GGA-PBE predicts that In3AlSb3As (Pm) has a mean atomic volume of 33 A^3/atom.
GGA-PBEsol predicts that TaNbN (P4/nmm) (+0.8% [110] uniaxial strain) has an average Poisson strain of -0.221 %.
PET-OMAD-S (machine-learned potential) predicts that ordered Si$_{0.5}$Sn$_{0.5}$ (P$\bar{6}$m2) has a mean atomic volume of 27 A^3/atom.
GGA-PBE predicts that SrFe$_{2}$PbO$_{6}$ (P4/mmm) has a near-Fermi-level density of states (DOS, window half-width ≈ 0.2 eV) of 0.229 states/eV per atom, a spin polarization ratio near the Fermi energy of -18.83 % and a highest spin magnetic moment among all atomic sites of 2.594 μ_B.
HSE06@PBE predicts that SnZnO$_{2}$ (P4mm) has a theoretical direct band gap of 2.434 eV.
PET-OMat-S (machine-learned potential) predicts that cubic perovskite SrVO$_{3}$ has a mean atomic volume of 12 A^3/atom. As measured, SrVO3 (Pm-3m) has a volume of 11.33 Å³/atom (diffraction).
GGA-PBEsol predicts that In3GaSb4 (P-43m) (remark: doubtful) has a lowest zone-center optical phonon frequency (negative if imaginary) of 37.44 cm⁻¹.
PBE0 predicts that CuAu-ordered GaAs$_{0.5}$Sb$_{0.5}$ (P$\bar{4}$m2) (biaxial ε$_{∥}$ = +1.2%, (001) plane) (remark: doubtful: the run may have ended in a false, metastable or unconverged electronic or spin state) has a theoretical direct band gap of 0.171 eV. As measured, unstrained GaAs0.5Sb0.5 (alloy, F-43m) has a band gap of 0.81 eV.
HSE06@PBE predicts that BiSb3Se2Te4 (Pm) has a theoretical direct band gap of 0.372 eV.
PET-OMat-S (machine-learned potential) gives BaAu$_{3}$Ga$_{4}$ (P4/mmm) a formation enthalpy of -0.5 eV atom⁻¹.
r²SCAN gives ScCu$_{3}$Se$_{3}$ (R$\bar{3}$) (biaxial ε$_{∥}$ = -1.5%, (0001) plane) a lattice parameter a of 6.716 Å, a lattice constant c of 19.51 Å, a D$_{calc}$ of 6.178 g/cm³, a mean distance to the closest neighbouring atom of 2.443 Å, a shortest Sc–X distance (X in the first shell) of 2.717 Å and a longest Sc–X distance (X = first-shell neighbor) of 2.731 Å. When unstrained ScCu3Se3 (trigonal, P-3) is measured, the density is 6.5 g/cm³ (X-ray).
PET-OMat-S (machine-learned potential) predicts that WC-type MoN (P$\bar{6}$m2) (biaxial ε$_{∥}$ = -1.5%, (0001) plane) has a lowest zone-center optical phonon frequency (negative if imaginary) of 369.0 cm⁻¹.
r²SCAN gives TlVO$_{3}$ (Pbcm) a mean atomic volume of 17 A^3/atom.
GGA-PBEsol gives LaY$_{5}$Al$_{2}$O$_{12}$ (Cm) a mean atomic volume of 13 A^3/atom.
LDA gives ScInGa$_{2}$O$_{6}$ (Cm) (biaxial ε$_{∥}$ = -1%, (001) plane) (remark: doubtful) a reciprocal of the direction-averaged inverse hole effective mass of 4.088 m₀.
GGA-PBEsol gives ordered BaZr$_{0.5}$Ti$_{0.5}$O$_{3}$ (P4mm) a low-frequency dielectric constant of 53.
HSE06 gives a 2D slab of MoSe$_{2}$ (with the lattice vectors of MoS$_{2}$) an EA of 3.6 eV.
PET-MAD-S 1.6 (machine-learned potential) predicts that ordered In$_{0.25}$Ga$_{0.25}$Al$_{0.5}$Sb (P$\bar{4}$m2) has a VRH shear modulus G of 24.74 GPa, an aggregate Young's modulus Y (VRH) of 63.35 GPa, an elastic stiffness c11 of 86.48 GPa, an elastic stiffness c12 of 20.78 GPa, an elastic stiffness c13 of 36.85 GPa and an elastic stiffness c33 of 70.27 GPa.
HSE06@PBE predicts that rhombohedral AgBiSe$_{2}$ (-1.5% [0001] uniaxial strain) has a theoretical bandgap energy of 0.7 eV. Measurements on unstrained AgBiSe2 (P-3m1) find a band gap of 0.6 eV (at an unstated temperature).
GGA-PBE gives NiAl (R-3m) (+1.6% biaxial strain in the (0001) plane, other dimensions held) a lowest zone-center optical phonon frequency (negative if imaginary) of 186.9 cm⁻¹.
PBE+D3(BJ) gives BiSbTe$_{3}$ (R3m) a lattice parameter a of 4.330 Å, a lattice constant c of 30.04 Å, a D$_{calc}$ of 7.286 g/cm³, a mean distance to the closest neighbouring atom of 3.063 Å, a shortest Sb–X distance (X in the first shell) of 3.013 Å and a longest Sb–X distance (X = first-shell neighbor) of 3.161 Å.
PET-OMAD-S (machine-learned potential) gives IrRh (P4/mmm) (-0.75% biaxial strain in the (001) plane) a lowest zone-center optical phonon frequency (negative if imaginary) of 176.7 cm⁻¹.
LDA predicts that defect chalcopyrite CdGa2Se4 (I-4) (+4.5% biaxial strain in the (001) plane, other dimensions held) (remark: doubtful) has a reciprocal of the direction-averaged inverse hole effective mass of 0.311 m₀.
MACE-MPA-0 (machine-learned potential) predicts that monoclinic NiP$_{2}$ has a formation enthalpy of -0.4 eV atom⁻¹. In experiments on NiP2 (C2/c), the formation enthalpy is -0.578 eV/atom (298 K).